Calculated properties

MACE-MPA-0 (machine-learned potential) gives Ba2TiSnO6 (space group P4/mmm) (-1% uniaxial deformation along [001]) a V/N of 13.8 Å³ per atom.

PBEsol gives hafnium monosilicide (HfSi) (space group Cmmm) a V/N of 16.9 Å³ per atom. As measured, HfSi (Pnma) has a volume of 16.97 Å³/atom (diffraction).

r2SCAN predicts that orthorhombic perovskite sodium antimonate (Pnma starting geometry) has a V/N of 11.3 Å³ per atom. In experiments on it, the volume is 11.21 Å³/atom (diffraction).

PBEsol gives NbZrTi2O8 (space group I-4m2) a V/N of 11.9 Å³ per atom.

PBE predicts that ordered PbS0.75Se0.25 (space group Pmmm) has a V/N of 27.7 Å³ per atom.

PET-OMat-S (machine-learned potential) predicts that MoCrGe2S2 (space group P2/m) (ε_biax = -1.5% in the (001) plane) has a V/N of 17.4 Å³ per atom.

PBEsol predicts that CdZnNb2Se7 (space group C2) has a V/N of 26.5 Å³ per atom.

PBE+SOC predicts that NbRu (space group Cmmm) has a V/N of 16.1 Å³ per atom. Experiment gives NbRu (P4/mmm) a volume of 15.21 Å³/atom (diffraction).

r2SCAN gives cubic SbK3 a V/N of 37.8 Å³ per atom. Experimentally, it has a volume of 38.29 Å³/atom (diffraction).

PBEsol predicts that SnGe7 (space group P3m1) has a V/N of 24.3 Å³ per atom.

PBE gives lead iron tantalate (Pb2FeTaO6) (space group P4/mmm) (ε_biax = -1% in the (100) plane) a V/N of 12.9 Å³ per atom.

PBEsol gives NaBiHf2O6 (space group I-42m) a V/N of 13.0 Å³ per atom.